Computed values

1. 3C-SiC, uniaxial [110] strain of +1%: EDIP (force field) energy relative to the unstrained structure 1.214 meV/atom, σ (uniaxial, tension positive) 3.723 GPa
2. delafossite CuGaO2, pressure: 5 GPa: PET-OMAD-S (machine-learned potential) (remark: without LO-TO splitting) highest Γ-point phonon frequency 723 cm^-1 [measured: CuGaO2 (rhombohedral delafossite, R-3m) at ambient pressure: highest zone-centre phonon = 729 cm⁻¹ (Raman spectroscopy)]
3. WSiC2 in R3m: PBEsol θD^el 540.2 K
4. B2 ScAg, pressure: 7.5 GPa: PBEsol electrical resistivity at 300 K 20.7 uOhm cm
5. fluorite-type LaH2 in Fm-3m, +1% biaxial strain in the (001) plane, other dimensions held: PBE mean density of states in a window of roughly ±0.2 eV centred on EF 0.333 states/eV per atom, mean carrier speed at the Fermi energy 4.899 10⁵ m/s, energy relative to the unstrained structure 1.132 meV/atom, average in-plane stress (tensile positive) 1.354 GPa
6. TiW2 in I4/mmm: PBE ρ0λ within the basal plane 5.610 10⁻¹⁶ Ω m², ρ0λ along c 12.67 10⁻¹⁶ Ω m²
7. TiMoC in P3m1: r2SCAN cell volume per atom 12.5 A^3/atom
8. NbC in Pm-3m, using the NbO cell parameters: r2SCAN mean density of states in a window of roughly ±0.2 eV centred on EF 0.921 states/eV per atom